According to DFT-PBEsol, InGa3Al2P6 (C2, #5) has an energy of formation of -0.42 eV per atom. At the DFT-PBEsol level, Cd3SSeTe (P3m1) shows an energy of formation of -0.48 eV per atom. According to optB86b-vdW, WAlN2 (P3m1) (remark: doubtful: it includes the strain energy of another functional's geometry) has an energy of formation of -0.77 eV per atom. According to revTPSS, BaPbZr2O6 (Pmm2, #25) has an energy of formation of -2.94 eV per atom. At the PET-MAD-S 1.6 (machine-learned potential) level, ordered Cd0.5Zn0.5S0.5Se0.5 (R3m, #160) shows an energy of formation of -0.86 eV per atom. At the DFT (LDA) level, MgCo6Si5Ge (P-6m2, #187) (remark: doubtful: it includes the strain energy of another functional's geometry) shows an energy of formation of -0.41 eV per atom. At the r2SCAN+rVV10 level, BiSbSeTe2 (C2/m) (remark: doubtful: it includes the strain energy of another functional's geometry) shows an energy of formation of -0.26 eV per atom. According to RPBE, beta1-NiZn (P4/mmm, #123) (remark: doubtful: it includes the strain energy of another functional's geometry) has an energy of formation of -0.19 eV per atom. At the rev-vdW-DF2 level, Ru2CoAl3 (Cmmm, #65) (remark: doubtful: it includes the strain energy of another functional's geometry) shows an energy of formation of -0.62 eV per atom. At the WC level, Ru2Co3AgAl6 (P-3m1) (remark: doubtful: it includes the strain energy of another functional's geometry) shows an energy of formation of -0.49 eV per atom. According to DFT-PBEsol, Heusler FeCo2Ge (Fm-3m) has an energy of formation of -0.19 eV per atom. Experiment gives FeCo2Ge (Fm-3m) a formation enthalpy of -46.39 kJ/mol, or -0.1202 eV/atom (powder, 298 K, high-temperature direct synthesis calorimetry). At the DFT-PBEsol level, Ta3NbC2N2 (I4/mmm) shows an energy of formation of -0.88 eV per atom.